Crystal & Space group & Theory & Result & experimental value \\
\hline
NaCa$_4$Ta$_3$S$_{12}$ & I$\bar{4}$2d & hybrid DFT (HSE06) & calculated E$_g$ 3.26 eV & - \\
tellurium dioxide & P2$_1$/c & DFT-PBEsol & V/N 15.3 Å³ per atom & TeO2 (P41212): volume 14.70 Å³/atom (diffraction) \\